First-principles data

At the PBE level, ZrAsH (P6₃/mmc) shows a V/N of 14.1 A^3/atom. At the HSE06 level, hexagonal CsCdBr₃ shows a calculated band gap E_g of 4.13 eV. Experiment gives it an optical gap of 4.1 eV (experimental value quoted from earlier work). At the constrained RPA (on r2SCAN's bands without spin) level, SrCrTeO6 (C2) (bands: r2scan) shows a partially screened Coulomb interaction U of the frontier d bands (cRPA) of 3.8 eV, a J_H (cRPA, frontier d bands) of 0.41 eV, a frontier d-band interaction-to-bandwidth ratio U/W (cRPA) of 3.97 and an energy cost of moving an electron between two ions divided by the hopping broadening of its orbitals of 6.48. At the r2SCAN level, gamma'-MoC (P6₃/mmc) shows a mass density of 8.75 g/cm3, a cohesive energy of the solid of 6.75 eV per atom and a Fermi-level density of states of 0.32 per eV per atom. Experimentally, MoC (phase not stated) has a density of 8.78 g/cm³ (293 K, theoretical, from lattice parameters). At the r2SCAN level, CrTi₃O₈ (Cmmm) (remark: the magnetic order is undecided) shows a magnetization M of 0.00 Bohr magnetons per atom. At the r2SCAN level, ScRu₂Al (Fm3̄m) shows a V/N of 14.7 A^3/atom. According to r2SCAN, CsRuSe₂ (C2/m) has a max. atomic moment of 1.11 μ_B, a saturation magnetization of 0.00 T and a FM stabilisation energy against the most favourable competing order of -36 meV per magnetic atom. According to constrained RPA (on r2SCAN's bands without spin), TiBr2Cl (Cmcm) (bands: r2scan) has a partially screened Coulomb interaction U of the frontier d bands (cRPA) of 3.5 eV, a J_H (cRPA, frontier d bands) of 0.39 eV, a frontier d-band interaction-to-bandwidth ratio U/W (cRPA) of 3.37 and an energy cost of moving an electron between two ions divided by the hopping broadening of its orbitals of 2.44. According to r2SCAN, MnVO₃ (Im3̄) has a formation energy from the elements of -2.35 eV per atom. At the r2SCAN level, Li₃Rh₃O₈ (R3̄m) (remark: the magnetic order is undecided) shows a max. atomic moment of 0.63 μ_B, a saturation magnetization of 0.00 T, an unsigned degree of spin polarisation at E_F of 0.0 % and a FM stabilisation energy against the most favourable competing order of -3 meV per magnetic atom. At the PET-OMat level, KCuMn₂O₆ (Cmcm) shows a thermal pressure coefficient at 300 K from a machine-learning potential of 2.26 MPa/K. According to r2SCAN, Be₂NbN₃ (P6₁) has a calculated band gap E_g of 1.82 eV. At the HSE06 level, ZrO₂ (P3̄m1) shows a calculated E_g^dir of 6.14 eV. When ZrO2 (monoclinic, P21/c) is measured, the smallest direct gap is 5.3 eV (electron energy loss spectroscopy). According to r2SCAN, KPdH2 (P4/mmm) has a formation energy from the elements of -0.27 eV per atom. At the r2SCAN+rVV10 level, ordered Cs₀.₅Rb₀.₅I (R3̄m) shows a formation energy from the elements of -1.73 eV per atom. At the r2SCAN+U fit to orders level, BaMn₂O₃ (Immm) shows a magnon band width W_mag (fit to spin configurations) of 31 meV, a Weiss temperature θ from a fit to spin-configuration energies of -368 K, a spin-wave velocity (total-energy mapping) of 12.0 km/s and a mean-field Néel temperature T_N from energy mapping of 277 K. At the r2SCAN+rVV10 level, TlYSe2 (P63/mmc) shows a mass density of 6.56 g/cm3, an energy above the convex hull of competing phases of -54 meV atom⁻¹ and a cohesive energy of the solid of 4.63 eV per atom. In experiments on TlYSe2 (monoclinic), the density is 6.34 g/cm³ (X-ray). According to r2SCAN, Hf₃Ti₃Sb₂As (P6̄2m) has a V/N of 19.1 A^3/atom. At the r2SCAN level, Ba₃In₂O₆ (I4/mmm) shows a mass density of 6.41 g/cm3, an energy above the convex hull of competing phases of -16 meV atom⁻¹ and a cohesive energy of the solid of 4.95 eV per atom. According to r2SCAN, LiPtGe (P4/nmm) has a magnetization M of 0.00 Bohr magnetons per atom. At the r2SCAN level, ScTiGe (P4/nmm) shows a V/N of 18.6 A^3/atom. At the r2SCAN+rVV10 level, NiPS₃ (C2/m) shows a mass density of 3.33 g/cm3, an energy above the convex hull of competing phases of -63 meV atom⁻¹ and a cohesive energy of the solid of 3.97 eV per atom. At the r2SCANh level, SrPb₂TeO₆ (Fm3̄m) shows a formation energy from the elements of -1.55 eV per atom. At the r2SCAN level, Li₅GaS₄ (P2₁/m) shows a mass density of 2.30 g/cm3, an energy above the convex hull of competing phases of 15 meV atom⁻¹ and a cohesive energy of the solid of 3.62 eV per atom.